Computed values

Compound & Space group & Case & Functional & Remark & Result & experimental value \\
\hline
CoPtFe$_6$ & P4/mmm & (110) plane strained biaxially by -3% & PBEsol & - & net moment 2.23 μB/atom & - \\
CSi$_3$ & P$\bar{4}$m2 & +4.5% shear deformation between [100] and [001] & r2SCAN & - & density of states at the Fermi level 0.077 states/eV per atom & - \\
ScCuAsCl & R3m & - & LDA & - & volume 21.2 Å³/atom & - \\
MoWN$_2$ & P6$_3$/mmc & -0.75% [0001] uniaxial strain & PBEsol & - & lattice constant a 2.837 Å; lattice constant c 11.34 Å; density 12.93 g/cm³; mean distance to the nearest neighbour 2.156 Å; shortest distance from W to its first shell of neighbours 2.188 Å; longest distance from W to its first shell of neighbours 2.188 Å & - \\
α-Mg & - & - & LAK & - & density of states within about 0.2 eV of the Fermi level 0.334 states/eV per atom & - \\
TaPbSe2 & P-6m2 & - & PBEsol & - & lowest optical phonon at the zone centre (negative if imaginary) 20.45 cm⁻¹ & - \\
Pb$_2$CdSeTe$_2$ & P3m1 & - & PBE & - & mean electron mass 0.48 m_e & - \\
Na2InPb & F-43m & - & r2SCAN & - & energy of formation -0.19 eV/atom & - \\
SnTiPb$_2$O$_6$ & Pmm2 & - & PBE & - & mean electron mass 0.61 m_e & - \\
ZnDyPO & R$\bar{3}$m & - & PBEsol & - & net moment 1.23 μB/atom & - \\
Sb2CO5 & Imm2 & - & PBE+D3(BJ) & - & lattice constant a 3.430 Å; lattice constant b 4.514 Å; lattice constant c 13.47 Å; density 5.342 g/cm³; mean distance to the nearest neighbour 1.728 Å & - \\
HfTa2MoC4 & R3m & +1.5% uniaxial strain along [1-100] & r2SCAN & - & density of states within about 0.2 eV of the Fermi level 0.318 states/eV per atom; energy relative to the unstrained cell 3.777 meV/atom; uniaxial stress, positive in tension 7.228 GPa & - \\
HfSc$_6$MgO$_{12}$ & C2 & (001) biaxial strain, ε$_∥$ = -1.5%, ε$_⊥$ = 0 & PBE & - & mean electron mass 0.70 m_e & - \\
ZnNi$_3$ & Pm$\bar{3}$m & - & PBEsol & - & net moment 0.32 μB/atom & - \\
HfZr3C4 & Pm-3m & +2.4% biaxial strain in the (110) plane & r2SCAN & - & calculated band gap 0.00 eV & - \\
Ag3Ga3Sn2 & Pmm2 & - & PBE & - & density 7.633 g/cm³; mean distance to the nearest neighbour 2.892 Å; lattice constant a 4.616 Å; lattice constant b 5.867 Å; lattice constant c 6.187 Å; mean distance from the Ga site to its 10 nearest neighbours 2.995 Å & - \\
Ca & P63/mmc & - & CHGNet 0.3.0 (machine-learned potential) & - & volume 42.2 Å³/atom & Ca (Fm-3m): volume 43.93 Å³/atom (298 K, diffraction) \\
Co$_3$SeSn$_2$Te & R3m & - & r2SCAN+rVV10 & - & net moment 0.52 μB/atom & - \\
NaI & Fm-3m & -4.5% uniaxial strain along [111] & PBE & - & volume 34.2 Å³/atom & unstrained NaI (Fm-3m): volume 33.90 Å³/atom (diffraction) \\
WTa & P2/m & - & r2SCAN & - & density of states within about 0.2 eV of the Fermi level 0.730 states/eV per atom & - \\
hcp Ni & P63/mmc & no spin & PBE & doubtful: it includes the strain energy of another functional's geometry & energy relative to the ferromagnetic start 59.30 meV per Ni atom & - \\
Sr2ZrTiO6 & P4/mmm & - & HSE03 & - & calculated band gap 3.10 eV & - \\
Ga$_2$InBN$_4$ & Pm & - & PBE & - & hole mass (harmonic mean over directions) 0.393 m_e & - \\
stishovite (SiO$_2$) & P4$_2$/mnm & at a pressure of 6 GPa & r2SCAN+D3(BJ) & doubtful: it includes the strain energy of another functional's geometry & enthalpy relative to the I4/mmm structure -294.3 meV/atom & - \\